Simulation summary

Compound  Symmetry  System  Method  Remark  Result  measured
InAl₃P₂As₂  Pmm2  -  GGA-PBE  -  static ε_r 12.1  -
NdOCl  Cmme  -  HSE  -  largest local magnetic moment (spin contribution) 2.829 μ_B  -
Rb₂CrMnF₁₀  Pmc2₁  -  PBE+U  -  magnetic moment per atom 0.00 μB per atom  -
Y₃GaC  Pm3̄m  -  SCAN  doubtful: it includes the strain energy of another functional's geometry  formation energy -0.62 eV/atom  -
CrGa₄  Im3̄m  -  r²SCAN  -  average DOS within approximately ±0.4 eV of the Fermi level 0.131 states/eV per atom  -
Zn  Fm3̄m  -  PET-OMAD-S (machine-learned potential)  -  cell volume per atom 14.2 A^3/atom  Zn (P63/mmc): volume 15.21 Å³/atom (diffraction)
Hf₂ZrSiO₈  Pmm2  -  rSCAN  doubtful: it includes the strain energy of another functional's geometry  formation energy -3.31 eV/atom  -
ordered In₀.₅Al₀.₅N  R3̄m  (0001) biaxial strain, ε = -0.5%  HSE06@PBE  -  calculated electronic band gap 3.11 eV  In0.5Al0.5N (alloy, wurtzite, P63mc): optical gap 2.56 eV (film, sputtered on sapphire, degenerate n-type 10^20-10^21 cm-3, Burstein-Moss shifted)
ordered Ta₀.₅Nb₀.₅N  Imm2  -  GGA-PBEsol  -  theoretical density 11.77 g/cm³; avg. NN distance r_NN 2.215 Å  -
LiGa  Fd3̄m  -  GGA-PBEsol  doubtful  average DOS within approximately ±0.2 eV of the Fermi level 0.139 states/eV per atom; unscreened plasma energy averaged over polarisation directions 3.041 eV; direction-averaged ρλ 38.24 10⁻¹⁶ Ω m²  -
Sb₂Te₃  -  two-dimensional (2D) nanosheet, uniaxial Δa/a_0 = +1.6% at fixed transverse dimensions, with a the shortest lattice vector  GGA-PBE  -  avg. NN distance r_NN 3.055 Å; vertical distance between the top and bottom atoms 7.353 Å; minimum first-shell distance around Te 3.019 Å; maximum first-shell bond length around tellurium 3.199 Å  -
In₂GaAs₃  P3m1  (0001) biaxial strain, ε = +4.5%  GGA-PBE  -  energy relative to the unstrained structure 34.58 meV atom⁻¹; avg. in-plane stress (+ = tension) 4.134 GPa  -
ordered Si₀.₅Ge₀.₅  R3̄m  (112̄0) biaxial strain, ε = -0.5%  GGA-PBEsol  -  unit-cell edge length c 19.08 Å; theoretical density 3.962 g/cm³; avg. NN distance r_NN 2.364 Å; minimum first-shell distance around Si 2.338 Å; maximum first-shell bond length around silicon 2.395 Å; lattice strain perpendicular to the (112̄0) planes 0.242 %  -
YSc₂InN₄  I4̄m2  (001) biaxial strain, ε = +0.75%  r²SCAN  -  lowest q = 0 optical phonon frequency ν_opt (minus sign if imaginary) 131.9 1/cm  -
Co₂RuPtCu₄  P4mm  -  GGA-PBE  -  theoretical density 11.10 g/cm³; avg. NN distance r_NN 2.538 Å; a-axis lattice constant 2.654 Å; unit-cell edge length c 14.20 Å; avg. NN distance at the Ru site (12 neighbors) 2.605 Å  -
CuIn2GeO6  P-6m2  +1.5% biaxial strain in the (11-20) plane  PBEsol+D3(BJ)  doubtful  average DOS within approximately ±0.2 eV of the Fermi level 0.115 states/eV per atom; spin polarization around the Fermi energy 10.00 %  -
HfNbSn₂O₈  P4̄m2  -  MACE-MPA-0 (machine-learned potential)  without LO-TO splitting  maximum zone-center phonon frequency (no LO-TO splitting) 662 1/cm  -
ordered Hf₀.₇₅Zr₀.₂₅N  C2/m  under uniaxial strain of +3% in the [010] direction  r²SCAN  -  average DOS within approximately ±0.2 eV of the Fermi level 0.305 states/eV per atom; energy relative to the unstrained structure 11.36 meV atom⁻¹; uniaxial stress (tension positive) 10.48 GPa  -
GeSb2Te4  -  sheet  PBE+D2  doubtful: it includes the strain energy of another functional's geometry  formation energy -0.05 eV/atom  -
Lu₂NAs  P3m1  -  r²SCAN  doubtful  hole effective mass (harmonic mean over directions) 1.141 m_e  -
Sn2Ge3SiN8  Cm  -  r²SCAN  -  cell volume per atom 10.7 A^3/atom  -
TaGeSi  I4mm  ε = +2% along [110], all other strain components zero  PET-OMat-S (machine-learned potential)  -  energy relative to the unstrained structure 6.350 meV atom⁻¹; uniaxial stress (tension positive) 6.322 GPa  -
ordered GaSe₀.₂₅S₀.₇₅  P3m1  +1.5% equibiaxial strain in (0001), other strain components zero  PET-OMat-S+D3(BJ) (machine-learned potential)  without LO-TO splitting  maximum zone-center phonon frequency (no LO-TO splitting) 336 1/cm  -
Ga₂AlBAs₄  P3m1  under uniaxial strain of -4.5% in the [11̄00] direction  GGA-PBEsol  -  average strain perpendicular to the loading direction 1.068 %  -
Hg₂Ga₂SSe₃  -  two-dimensional (2D) nanosheet, fixed In₂Ga₂SSe₃ cell  GGA-PBE  doubtful  electron work function 5.98 eV  -
Te₂Ta₂O₉  Fdd2  fixed Te₂V₂O₉ cell  GGA-PBE  -  effective mass of electrons 0.74 m_e  -
Ru₃Ni  Immm  -  GGA-PBEsol  -  theoretical density 11.74 g/cm³; avg. NN distance r_NN 2.436 Å; a-axis lattice constant 2.753 Å; b-axis length 4.241 Å; unit-cell edge length c 8.771 Å; avg. NN distance at the Ni site (14 neighbors) 2.721 Å  -
CdZn₃Se₃Te  Cm  under uniaxial strain of -2.4% in the [010] direction  GGA-PBE  -  cell volume per atom 26.6 A^3/atom  -
SnO  -  two-dimensional (2D) nanosheet  GGA-PBE  -  electron affinity (EA) 2.87 eV  -
KCa₄AsO₃  P6̄m2  -  mBJ  doubtful  hole effective mass (harmonic mean over directions) 3.402 m_e  -
ordered Hg₀.₅Zn₀.₅Te  R3m  (0001) biaxial strain, ε = +1%  Stillinger-Weber (force field)  -  cell volume per atom 31.2 A^3/atom  -
FeNbS₄  P6̄m2  -  revPBE  -  magnetic moment per atom 0.27 μB per atom  -